Simulation summary

DFT (r2SCAN) gives HgAs2 (P21/c) a calculated band gap of 0.00 eV. r2SCAN+rVV10 predicts that Cd2Ge2As3P (C2) has a theoretical density of 5.37 g/cm3, an energy relative to competing phases of 2 meV atom⁻¹ and a cohesive energy Ec of 3.08 eV atom⁻¹. HSE06, on the structure from r2SCAN gives Gd8W7Mo5O48 (P1) a high-frequency relative permittivity of 2.55. r2SCAN+U gives Ag2BiNi2(AsO4)3 (I41/acd) (temperature: 300) (remark: without scattering by spins) a maximum directional κL at 300 K from the r2SCAN+U phonon Boltzmann transport equation of 1.72 W/m-K, an average lattice thermal conductivity of the isotopically pure crystal at 300 K (BTE, r2SCAN+U) of 1.66 W/m-K, a κL along a at 300 K (BTE, r2SCAN+U) of 1.72 W/m-K, a lattice contribution to the thermal conductivity along b at 300 K (Peierls–Boltzmann equation, r2SCAN with a Hubbard U correction) of 1.72 W/m-K and a c-axis lattice thermal conductivity at 300 K from the Boltzmann transport equation with r2SCAN+U of 1.54 W/m-K. the Boltzmann equation for a metal (on r2SCAN's electron-phonon coupling, with PBEsol's spin-orbit correction) gives KBaCu2Sb2 (Pnnm) a r2SCAN electron mean free path at 300 K, including any spin-orbit correction of 17.6 nm, a ρph(300 K) from r2SCAN with any SOC correction of 21.41 μΩ cm, a r2SCAN resistivity of a square wire of width 8 nm at 300 K, including any spin-orbit correction of 26.9 μΩ cm, a Drude relaxation time at 300 K (r2SCAN, with any spin-orbit correction) of 22.4 fs, a maximum-to-minimum directional resistivity ratio of 306.78 and a phonon-limited resistivity along the most conductive direction at 300 K of 13.94 μΩ cm. r2SCAN+rVV10 gives the (0001) surface of CaLaGa4 (P6/mmm) a vacuum work function of 2.03 eV. DFT (r2SCAN) predicts that Ba3Bi4O12 (P4/mmm) has a cell volume per atom of 16.5 A^3/atom. AMSET without the carriers' screening of phonons (r2SCAN's bands fitted to HSE06's, with spin-orbit coupling) predicts that Ag3Cu8AuO6 (C2/m) (temperature: 600, bands: hse06, carriers: electrons, doping: 19) has an AMSET electron drift mobility at T = 600 K of 11 cm²/(V s), an AMSET-calculated n-type mobility at 600 K along the axis with the second-highest mobility of 10 cm²/(V s), a relative contribution of polar optical phonons to electron scattering in the pure crystal at 600 K of 85 %, a Fröhlich scattering rate for electrons in the pristine material at 600 K of 123.7 per ps, an electron mobility at n = 10¹⁹ cm⁻³ and 600 K (AMSET) of 9 cm²/(V s) and an electrical conductivity at an electron concentration of 10¹⁹ cm⁻³ and 600 K (AMSET) of 15 S/cm. DFT (PBEsol) predicts that LiCaYPd2 (Pnma) has a heat of formation of -0.58 eV atom⁻¹. at 0 K, the Pockels tensor gives LiBa2InTe3 (P-3m1) a largest component of the clamped Pockels tensor of 0.00 pm/V, a maximum clamped electro-optic figure of merit n³r/ε (ε along the field) of 0.00 pm/V and a largest n³r at constant strain of 0.00 pm/V. DFT (r2SCAN) predicts that TlCuSe4 (P212121) has a clamped-ion permittivity ε∞ computed with the r2SCAN functional of 12.19. r2SCAN+rVV10 predicts that AgAlS2 (P3m1) has a cell volume per atom of 18.1 A^3/atom. In the lab, AgAlS2 (P3m1) shows a volume of 18.14 Å³/atom (diffraction).